Calculated properties

Calculations on Si3GeSn2 (space group Cm) (-0.75% strain applied along the [001] axis) with GGA-PBEsol yield a computed band gap of 0.0 eV.

Calculations on Cr3Si-type triniobium aluminide with r²SCAN yield a heat of formation of -0.2 eV/atom. In experiments on Nb3Al (Pm-3n), the formation enthalpy is -77 kJ/mol (powder, 298 K, Knudsen effusion vapour pressure).